In experiments on the (110) surface of GaP (F-43m), the electron affinity is 3.74 eV ((110) face, photoemission ionisation energy less the band gap). With LDA, we obtain for GaP(110) (3.9 Å thick film) an electron affinity of 4.0 eV. Calculations on CGe3Si6(010) (space group Cm) (3.8 Å thick film) with PBE yield an electron affinity of 4.3 eV. Calculations on InN2Sc(11-20) (space group P3m1) (5.3 Å thick film) with PBEsol yield an electron affinity of 3.6 eV. Calculations on the (0001) surface of ilmenite CdSnO3 (space group R-3) (20.0 Å film) with PBEsol yield an electron affinity of 5.1 eV. Calculations on an ultrathin sheet of GaS2Tl (space group P3m1) (1-layer-thick film) with PBE+D3(BJ) (remark: doubtful) yield an electron affinity of 5.4 eV. As measured, Se2Sn (P-3m1) has an electron affinity of 5.18 eV (n-type). Calculations on an ultrathin sheet of 4H-Se2Sn (space group P63mc) (2 layers thick) with LDA yield an electron affinity of 5.7 eV. With PBE+D3(BJ), we obtain for defect stannite In2Se4Zn(101) (space group I-42m) (5.2 Å thick film) an electron affinity of 4.8 eV. Calculations on an ultrathin sheet of P-AuBr (1-layer-thick film) with LDA yield an electron affinity of 3.3 eV.